Simulation summary

Calculations on Pb1 Se2 Ta1 [P-6m2, No. 187] with PW91 yield a volume of 24.9 Å³/atom. In the lab, it shows a volume of 23.96 Å³/atom (diffraction).
With DFT (PBEsol), we obtain for Al1 Ga1 N2 [P3m1, No. 156] (-2% biaxial strain parallel to (0001)) a volume of 10.6 Å³/atom.
Calculations on Pb1 Sr1 [Cmcm, No. 63] with MACE-MPA-0 (machine-learned potential) yield a volume of 37.2 Å³/atom. When Pb1 Sr1 (Cmcm) is measured, the volume is 35.66 Å³/atom (diffraction).
Calculations on Al3 La2 Pb1 [Pmm2, No. 25] with DFT-LDA yield a volume of 25.1 Å³/atom.
With r2SCAN meta-GGA, we obtain for face-centered cubic Rh a volume of 13.7 Å³/atom. As measured, it has a volume of 13.75 Å³/atom (diffraction).
Calculations on Pd1 Sb2 [C2/c, No. 15] (-3.6% biaxial strain parallel to (001)) with DFT (PBEsol) yield a volume of 23.7 Å³/atom. In the lab, unstrained Pd1 Sb2 (Pa-3) shows a volume of 22.45 Å³/atom (diffraction).
Calculations on CuAu-ordered Ga2AsSb [P-4m2] (+3% biaxial strain in the (001) plane) with DFT (PBEsol) yield a volume of 26.5 Å³/atom.
Calculations on La1 O3 Y1 [P3m1, No. 156] with SevenNet-l3i5 (machine-learned potential) yield a volume of 15.3 Å³/atom.
With MACE-MPA-0 (machine-learned potential), we obtain for PtPdNi2Ge4 [Pm] (+1.2% biaxial strain in the (001) plane) a volume of 15.3 Å³/atom.
Calculations on Cd2 Hg1 Te6 Zn3 [P3m1, No. 156] with Stillinger-Weber (force field) yield a volume of 31.0 Å³/atom.
With r2SCAN meta-GGA, we obtain for Ge2 Si1 Sn3 [Imm2, No. 44] (-2% biaxial strain parallel to (001)) a volume of 27.6 Å³/atom.
Calculations on galena (PbS) [Fm-3m] (at 3 GPa) with AM05 yield a volume of 25.2 Å³/atom. In experiments on PbS (Fm-3m) at ambient pressure, the volume is 25.91 Å³/atom (150 K, diffraction).